Computed values

NbW3S8 [Pmm2], neutral W vacancy (site 2 of 3), 24-atom cell
functional: PBE+D3(BJ)
mean radial displacement of the defect's first coordination shell (positive outward): 0.045 angstrom
maximum host-atom displacement: 0.113 angstrom

NbMoS4 [Cm, monoclinic]
functional: vdW-DF-C09
DOS near EF (about ±0.2 eV): 0.495 states/eV per atom

Fe5Co4Ni [P4/mmm, tetragonal], (110) slab, 5.9 Å film
functional: r2SCAN
workfunction: 5.0 eV

AlIn2B3N6 [Cm, monoclinic]
functional: HSE06@PBE
computed energy band gap: 2.4 eV

BiSb3S2Te4 [Cm, monoclinic], neutral Bi-on-Te antisite (BiTe) (site 3 of 4), 30-atom cell, from the pure elements
functional: PBE+D4
remark: doubtful: it includes the strain energy of another functional's geometry
defect formation energy: 1.1 eV

Ga6Te5Se, sheet
functional: PBE
remark: doubtful
ionization potential (IP): 5.3 eV

H2P2ZrO6, neutral P-site vacancy (VP) in a sheet, 33-atom cell
functional: PBE
remark: doubtful
ionization potential (IP): 5.8 eV

Ga4GeS8 [C2/m, monoclinic], (110) slab, 3.5 Å film
functional: SevenNet-l3i5 (machine-learned potential)
remark: doubtful: the cells may differ in a second way, such as a distortion that only some of them made, so their differences needn't come from the stated change
surface formation energy: 0.2 J m⁻²

BaSeS [Cc, monoclinic], (010) slab, 7.4 Å film
functional: PET-OMat-S (machine-learned potential)
surface formation energy: 0.5 J m⁻²

Li2GaAlTe4 [I-4, tetragonal], neutral Li-on-Ga antisite (LiGa), 32-atom cell, from the pure elements
functional: PBE+D3(BJ)
remark: doubtful: it includes the strain energy of another functional's geometry
defect formation energy: 1.2 eV

Li2H2SeO5 [P21, monoclinic]
functional: r2SCAN+D4
volume: 11 Å3/atom
experimental value: volume = 11.30 Å³/atom (293 K, diffraction)

AlN [Fm-3m]
functional: PBE
computed max. energy gap near EF: 4.423 eV
computed E_gap (HOMO-LUMO): 4.423 eV
experimental value: AlN (2H, P63mc): band gap = 6.2 eV (direct)

SiGe [Pmma, orthorhombic], neutral Ge-site vacancy (VGe), 32-atom cell
functional: PBEsol
mean radial displacement of the defect's first coordination shell (positive outward): -0.355 angstrom
maximum host-atom displacement: 0.475 angstrom

BaCu3O4 [Cmmm, orthorhombic], neutral Cu-site vacancy (VCu) (site 1 of 2), 32-atom cell
functional: WC
DOS near EF (about ±0.4 eV): 0.340 states/eV per atom

nantokite (CuCl), (110) slab, 7.5 Å film
functional: PET-OMat-S+D3(BJ) (machine-learned potential)
surface formation energy: 0.2 J m⁻²

tetragonal LaC2
functional: LAK
DOS near EF (about ±0.4 eV): 0.319 states/eV per atom

Co3Ge2S2 [R-3m, rhombohedral]
functional: PBEsol
net magnetic moment μ: 0.1 μ_B/atom

MnFeSeTe [Pmm2, orthorhombic], sheet, 2 layers
functional: PBE+D3(BJ)
computed energy band gap: 0.0 eV

Zn2PI [R3m], Ge substituting for P, 1 in 7
functional: HSE06
computed max. energy gap near EF: 1.388 eV
computed E_gap (HOMO-LUMO): 0.000 eV

SnGeSSe [Pm], sheet, 2 layers
functional: rev-vdW-DF2
energy of cleavage: 0.5 J m⁻²

KNbS2 [P63/mmc]
functional: PBE
computed energy band gap: 0.9 eV

L11 NiCu, (10-10) slab, 5.0 Å film
functional: optB88-vdW
workfunction: 4.8 eV

InAl3N4 [P3m1, trigonal], (11-20) slab, 4.8 Å film
functional: PBEsol
surface formation energy: 2.0 J m⁻²

InGaSbBi [R3m, rhombohedral], (11-20) slab, 4.5 Å film
functional: LDA
surface formation energy: 0.4 J m⁻²